{"compound": "cubic CsO4Cl", "system": "ε_biax = +0.8% in the (001) plane", "method": "PBE0@PBE", "calculated smallest direct gap [eV]": 7.946}
{"compound": "ordered Mg0.5Zn0.5O", "space_group": "P3m1", "system": "ε_biax = +3% in the (0001) plane", "method": "DFT (PBE)", "calculated smallest direct gap [eV]": 1.723, "experiment": "Mg0.5Zn0.5O (alloy, P63mc): band gap = 4.5 eV (film)"}
{"compound": "2H-Si", "method": "DFT (PBE)", "calculated smallest direct gap [eV]": 0.995, "experiment": "Si (phase not stated): smallest direct gap = 3.4 eV (4.2 K, at the Γ point)"}
{"compound": "BaCO3", "space_group": "P63/mmc", "method": "DFT (PBEsol)", "calculated smallest direct gap [eV]": 4.191}
{"compound": "Sn3S4Se2", "space_group": "P-3m1", "method": "DFT-LDA", "calculated smallest direct gap [eV]": 0.775}
{"compound": "YIn2N3", "space_group": "Immm", "method": "DFT (PBE)", "calculated smallest direct gap [eV]": 0.472}
{"compound": "Se3Cl2", "space_group": "P21/c", "system": "ε = +2.4% along [100], all other strain components zero", "method": "PBEsol+D3(BJ)", "calculated smallest direct gap [eV]": 1.560}
{"compound": "NiPtHf2Ge2", "space_group": "P-4m2", "method": "DFT (PBEsol)", "calculated smallest direct gap [eV]": 0.649}
{"compound": "ordered Hg0.25Zn0.75S0.75Se0.25", "space_group": "P3m1", "system": "ε = +3% along [1-100], all other strain components zero", "method": "hybrid DFT (HSE06)", "calculated smallest direct gap [eV]": 1.877}
{"compound": "Hf2AlAuO6", "space_group": "Pmm2", "system": "at 5 GPa", "method": "DFT (PBE)", "calculated smallest direct gap [eV]": 0.877}
{"compound": "ordered ZnTe0.5S0.25Se0.25", "space_group": "Amm2", "system": "at 6 GPa", "method": "HSE06@PBE", "calculated smallest direct gap [eV]": 1.926}
{"compound": "ordered Ge0.625Si0.375", "space_group": "P3m1", "method": "PBE0", "calculated smallest direct gap [eV]": 1.581}
{"compound": "AlGaO3", "space_group": "Cm", "system": "ε_biax = +0.75% in the (001) plane", "method": "PBEsol+D3(BJ)", "calculated smallest direct gap [eV]": 3.076, "experiment": "AlGaO3 (alloy, R-3c): band gap = 6.45 eV (film, XPS energy-loss onset)"}
{"compound": "In3GaO6", "space_group": "R3", "method": "HSE06@PBE", "calculated smallest direct gap [eV]": 2.753}
{"compound": "TiPbO3", "space_group": "P4mm", "method": "GW (G0W0@LDA)", "calculated smallest direct gap [eV]": 3.738}
{"compound": "ScGe2SbSe5", "space_group": "P3m1", "method": "r²SCANh", "calculated smallest direct gap [eV]": 1.184}
{"compound": "BN", "space_group": "P63/mmc", "method": "DFT (PBEsol)", "calculated smallest direct gap [eV]": 3.561, "experiment": "BN (hexagonal (layered), P63/mmc): smallest direct gap = 6.42 eV (film, 300 K, photocurrent excitation spectroscopy)"}
{"compound": "Ga2B3N3As2", "space_group": "Cm", "system": "at 6 GPa", "method": "GLLB-SC", "calculated smallest direct gap [eV]": 1.396}
{"compound": "ordered Hg0.5Zn0.5S0.5Se0.5", "space_group": "Pmm2", "system": "using the CdZnSSe cell parameters", "method": "PBE0@PBE", "calculated smallest direct gap [eV]": 1.633}
{"compound": "AlLuO3", "space_group": "R3m", "system": "ε_biax = -1% in the (0001) plane", "method": "PBE0@PBE", "calculated smallest direct gap [eV]": 6.284}
{"compound": "Y2Ge2O5", "space_group": "P-3m1", "method": "DFT (r2SCAN)", "calculated smallest direct gap [eV]": 1.138}
{"compound": "GaAl2In2Y3N8", "space_group": "Cm", "method": "PBE0+D3(BJ)", "calculated smallest direct gap [eV]": 3.213}
{"compound": "ordered Ge0.5Sn0.5O2", "space_group": "P21/c", "system": "ε_biax = +0.8% in the (001) plane", "method": "HSE06@PBE", "calculated smallest direct gap [eV]": 2.393}
{"compound": "SnSc2SrO6", "space_group": "R32", "method": "DFT-LDA", "calculated smallest direct gap [eV]": 1.381}